1. trigonal K₃ClI₂ [P3̄m1], (112̄0)-plane biaxial strain: +2.4%: DFT-PBEsol frequency of the lowest Γ-point optical mode (negative values denote imaginary frequencies) 38.77 cm⁻¹, one-third of the trace of the high-frequency dielectric tensor 2.771, directionally averaged long-wavelength refractive index 1.665
2. tetragonal GeSi₂ [I4̄m2], +1% equibiaxial strain in (001), other strain components zero: MACE-MPA-0 (machine-learned potential) frequency of the lowest Γ-point optical mode (negative values denote imaginary frequencies) 105.2 cm⁻¹
3. zinc-blende FeN [F-43m], +1.6% uniaxial strain along [110], other dimensions held: optB88-vdW frequency of the lowest Γ-point optical mode (negative values denote imaginary frequencies) 618.4 cm⁻¹
4. cubic SrTiO₃, (001)-plane biaxial strain: -1.6%: DFT (LDA) frequency of the lowest Γ-point optical mode (negative values denote imaginary frequencies) -119.7 cm⁻¹, one-third of the trace of the high-frequency dielectric tensor 6.356 [experiment: unstrained SrTiO3 (cubic perovskite, Pm-3m): electronic permittivity 5.1 (single crystal, ellipsometry)]
5. wurtzite ZnTe: Stillinger-Weber (force field) frequency of the lowest Γ-point optical mode (negative values denote imaginary frequencies) 58.58 cm⁻¹
6. trigonal ordered Ga₀.₅Al₀.₅As [P3m1], (0001)-plane biaxial strain: -1.6%: PET-OMat-S (machine-learned potential) frequency of the lowest Γ-point optical mode (negative values denote imaginary frequencies) 61.33 cm⁻¹
7. tetragonal Li₅MoNAs₂ [P4/mmm]: MACE-MPA-0 (machine-learned potential) frequency of the lowest Γ-point optical mode (negative values denote imaginary frequencies) -162.3 cm⁻¹
8. cubic Cs₂AgScCl₆ [Fm3̄m]: DFT (r2SCAN) frequency of the lowest Γ-point optical mode (negative values denote imaginary frequencies) 48.44 cm⁻¹
9. monoclinic Mg₂Cd₂CaZnSe₆ [Cm]: DFT-PBEsol frequency of the lowest Γ-point optical mode (negative values denote imaginary frequencies) 27.19 cm⁻¹, one-third of the trace of the high-frequency dielectric tensor 5.832, directionally averaged long-wavelength refractive index 2.415
10. L12 Pt₃Sn, (110)-plane biaxial strain: -2.25%: DFT-PBEsol frequency of the lowest Γ-point optical mode (negative values denote imaginary frequencies) 76.49 cm⁻¹
11. rhombohedral ordered AlAs₀.₅Sb₀.₅ [R3m]: DFT-PBEsol frequency of the lowest Γ-point optical mode (negative values denote imaginary frequencies) 41.89 cm⁻¹
12. wurtzite Si₀.₅Ge₀.₅, +1.2% [112̄0] uniaxial strain: GFN1-xTB (tight binding) frequency of the lowest Γ-point optical mode (negative values denote imaginary frequencies) 62.61 cm⁻¹
13. trigonal ordered In₀.₂₅Ga₀.₇₅Se [P3m1], +1.2% [112̄0] uniaxial strain: PBE+D3(BJ) frequency of the lowest Γ-point optical mode (negative values denote imaginary frequencies) 19.98 cm⁻¹
14. rhombohedral AgHP₂O₆ [R32]: MACE-MPA-0 (machine-learned potential) frequency of the lowest Γ-point optical mode (negative values denote imaginary frequencies) -1158 cm⁻¹
15. hexagonal NaNbS₂ [P6₃/mmc]: DFT-PBE frequency of the lowest Γ-point optical mode (negative values denote imaginary frequencies) 51.84 cm⁻¹
16. HgTe [P3221]: MACE-MPA-0 (machine-learned potential) frequency of the lowest Γ-point optical mode (negative values denote imaginary frequencies) 23.58 cm⁻¹
17. hexagonal SiO₂ [P6₂22]: DFT-PBE (remark: doubtful) frequency of the lowest Γ-point optical mode (negative values denote imaginary frequencies) -56.77 cm⁻¹
18. SnMoO5 [Amm2]: SevenNet-l3i5 (machine-learned potential) frequency of the lowest Γ-point optical mode (negative values denote imaginary frequencies) -240.9 cm⁻¹
19. WSiC2 [P3m1]: DFT-PBEsol frequency of the lowest Γ-point optical mode (negative values denote imaginary frequencies) 57.74 cm⁻¹
20. orthorhombic Sr₂ZrHfO₆ [Pmm2]: SevenNet-l3i5 (machine-learned potential) frequency of the lowest Γ-point optical mode (negative values denote imaginary frequencies) 45.85 cm⁻¹
21. TlGaSeTe [P-6m2]: PBE+D3(BJ) frequency of the lowest Γ-point optical mode (negative values denote imaginary frequencies) 18.22 cm⁻¹
22. 2H-SiC [P63mc], +2% biaxial strain in the (11-20) plane: MACE-MPA-0 (machine-learned potential) frequency of the lowest Γ-point optical mode (negative values denote imaginary frequencies) 257.7 cm⁻¹
23. cubic Ag₃Sn [Pm3̄m]: DFT-PBEsol frequency of the lowest Γ-point optical mode (negative values denote imaginary frequencies) 89.40 cm⁻¹
24. alpha-Al₂S₃ [P6₁]: DFT-PBE frequency of the lowest Γ-point optical mode (negative values denote imaginary frequencies) 57.03 cm⁻¹, one-third of the trace of the high-frequency dielectric tensor 4.905
25. InSbSeTe₂, 2D slab: PBE+D3(BJ) frequency of the lowest Γ-point optical mode (negative values denote imaginary frequencies) 24.67 cm⁻¹
26. NiCl2, sheet: DFT (r2SCAN) frequency of the lowest Γ-point optical mode (negative values denote imaginary frequencies) 170.6 cm⁻¹
27. orthorhombic ReAg [Cmmm]: DFT (r2SCAN) frequency of the lowest Γ-point optical mode (negative values denote imaginary frequencies) -39.33 cm⁻¹
28. tetragonal chalcocite (Cu₂S), +0.5% [110] uniaxial strain: DFT (r2SCAN) frequency of the lowest Γ-point optical mode (negative values denote imaginary frequencies) 51.67 cm⁻¹
29. trigonal Mg₃S₂Se [P3m1]: DFT (LDA) frequency of the lowest Γ-point optical mode (negative values denote imaginary frequencies) 53.48 cm⁻¹
30. monoclinic ordered Sn₀.₅Si₀.₅C₄ [Cm]: DFT-PBEsol frequency of the lowest Γ-point optical mode (negative values denote imaginary frequencies) 162.2 cm⁻¹
31. chalcopyrite MgSiP₂: SevenNet-l3i5 (machine-learned potential) frequency of the lowest Γ-point optical mode (negative values denote imaginary frequencies) 120.7 cm⁻¹
32. orthorhombic HfSiO₄ [Cmmm], sheared by +3% between the [010] and [100] axes: DFT-PBEsol frequency of the lowest Γ-point optical mode (negative values denote imaginary frequencies) 145.4 cm⁻¹, one-third of the trace of the high-frequency dielectric tensor 4.324 [experiment: unstrained HfSiO4 (phase not stated): electronic permittivity 3.8]